Crystal; Symmetry; System; Method; Remark; Result; experiment
CdZnTe2; R3m; In substituting for Zn, 1 in 7; PBEsol; -; "theoretical largest eigenvalue gap in the neighborhood of the Fermi level 0.482 eV; theoretical HOMO-LUMO gap 0.000 eV"; -
ZrHf2Ba3O9; P-3m1, trigonal; -; HSE06; -; "theoretical largest eigenvalue gap in the neighborhood of the Fermi level 4.989 eV; theoretical HOMO-LUMO gap 4.989 eV"; -
KHClI; Pm, monoclinic; -; HSE06; -; "theoretical largest eigenvalue gap in the neighborhood of the Fermi level 4.880 eV; theoretical HOMO-LUMO gap 4.880 eV"; -
grossite (Al4CaO7); -; C_O (site 1 of 4), 1/28 substitution; HSE06; -; "theoretical largest eigenvalue gap in the neighborhood of the Fermi level 2.767 eV; theoretical HOMO-LUMO gap 2.767 eV; total spin moment per cell 2 μ_B; largest local spin magnetic moment μ_spin 1.029 μ_B"; -
CaBaS2; P63/mmc, hexagonal; Pb_Ca, 1/8 substitution; HSE06; -; "theoretical largest eigenvalue gap in the neighborhood of the Fermi level 2.863 eV; theoretical HOMO-LUMO gap 2.863 eV"; -
Sr3Li4Si2N6; C2/m, monoclinic; -; TM; -; "theoretical largest eigenvalue gap in the neighborhood of the Fermi level 2.026 eV; theoretical HOMO-LUMO gap 2.026 eV"; -
SrY2Te4; P2/m; neutral Y vacancy (site 2 of 2), 28-atom cell; DSH; doubtful: a hybrid seldom loses a moment, so this one has probably kept a false state from its start; "theoretical largest eigenvalue gap in the neighborhood of the Fermi level 1.491 eV; theoretical HOMO-LUMO gap 0.000 eV; total spin moment per cell 0.000 μ_B; largest local spin magnetic moment μ_spin 0.000 μ_B"; -
TaBiO4; P-1, triclinic; P_O (site 3 of 8), 1/16 substitution; HSE06; -; "theoretical largest eigenvalue gap in the neighborhood of the Fermi level 1.856 eV; theoretical HOMO-LUMO gap 1.856 eV; total spin moment per cell 1 μ_B; largest local spin magnetic moment μ_spin 0.548 μ_B"; undoped TaBiO4 (P-1): band gap 3.06 eV (powder, UV-vis diffuse reflectance)
Eu2OI2; Ibam, orthorhombic; -; r²SCANh; -; "theoretical largest eigenvalue gap in the neighborhood of the Fermi level 0.702 eV; theoretical HOMO-LUMO gap 0.702 eV; largest local spin magnetic moment μ_spin 6.791 μ_B"; -
In5Ga3TeSe7; Pm; -; optB88-vdW; -; "theoretical largest eigenvalue gap in the neighborhood of the Fermi level 0.394 eV; theoretical HOMO-LUMO gap 0.394 eV"; -
AlB3N4; P-43m, cubic; -; RS-DDH; -; "theoretical largest eigenvalue gap in the neighborhood of the Fermi level 5.403 eV; theoretical HOMO-LUMO gap 5.403 eV"; -
akimotoite (MgSiO3); R-3; Sb substituting for Mg, 1 in 14; r²SCAN+rVV10; -; "theoretical largest eigenvalue gap in the neighborhood of the Fermi level 2.280 eV; theoretical HOMO-LUMO gap 1.533 eV"; undoped MgSiO3 (enstatite, Pbca): band gap 8.8 eV (300 K, normal-incidence specular reflectance)
ZnBeTe2; Pmn21, orthorhombic; Sb_Te (next to 3 Be and 1 Zn), 1/16 substitution; HSE06; -; "theoretical largest eigenvalue gap in the neighborhood of the Fermi level 2.459 eV; theoretical HOMO-LUMO gap 0.000 eV"; -
NH4At; P-43m, cubic; -; SOGGA; -; "theoretical largest eigenvalue gap in the neighborhood of the Fermi level 2.272 eV; theoretical HOMO-LUMO gap 2.272 eV"; -
Sn3Ca9O2; P-3m1, trigonal; neutral V_O, supercell of 28 atoms; SOGGA11; -; "theoretical largest eigenvalue gap in the neighborhood of the Fermi level 0.236 eV; theoretical HOMO-LUMO gap 0.236 eV"; -
Zn3Sc2O6; R3m, rhombohedral; -; DD-RSH-CAM; -; "theoretical largest eigenvalue gap in the neighborhood of the Fermi level 5.276 eV; theoretical HOMO-LUMO gap 5.276 eV"; -
Sn3Ca4GeN8; R-3m, rhombohedral; In_Sn, 1/6 substitution; r²SCAN0; -; "theoretical largest eigenvalue gap in the neighborhood of the Fermi level 1.876 eV; theoretical HOMO-LUMO gap 0.179 eV; total spin moment per cell 1 μ_B; largest local spin magnetic moment μ_spin 0.221 μ_B"; -
Ga3Al4PAs6; Cm; -; PBE0; -; "theoretical largest eigenvalue gap in the neighborhood of the Fermi level 2.751 eV; theoretical HOMO-LUMO gap 2.751 eV"; -
AsOF; Cc; -; PBEsol; -; "theoretical largest eigenvalue gap in the neighborhood of the Fermi level 4.051 eV; theoretical HOMO-LUMO gap 4.051 eV"; -
ZrMnY2S6; R3, rhombohedral; neutral S_i, supercell of 30 atoms; DD-r²SCANH; -; "theoretical largest eigenvalue gap in the neighborhood of the Fermi level 2.337 eV; theoretical HOMO-LUMO gap 2.337 eV; total spin moment per cell 15 μ_B; largest local spin magnetic moment μ_spin 4.489 μ_B"; -
CuK4RbO2Se; P4/mmm, tetragonal; -; B3PW91; -; "theoretical largest eigenvalue gap in the neighborhood of the Fermi level 3.065 eV; theoretical HOMO-LUMO gap 3.065 eV"; -
WBaO4; C2/c, monoclinic; Sn_W, 1/4 substitution; HSE06; -; "theoretical largest eigenvalue gap in the neighborhood of the Fermi level 2.701 eV; theoretical HOMO-LUMO gap 2.351 eV; total spin moment per cell 2 μ_B; largest local spin magnetic moment μ_spin 0.747 μ_B"; -
Ca2Ta2O7; Fd-3m; Ag substituting for Ta, 1 in 8; r²SCAN; -; "theoretical largest eigenvalue gap in the neighborhood of the Fermi level 2.788 eV; theoretical HOMO-LUMO gap 0.000 eV"; -
Fr3HCl2; P-3m1, trigonal; Cs_Fr (next to 3 Cl and 3 H), 1/12 substitution; r²SCAN; -; "theoretical largest eigenvalue gap in the neighborhood of the Fermi level 3.087 eV; theoretical HOMO-LUMO gap 3.087 eV"; -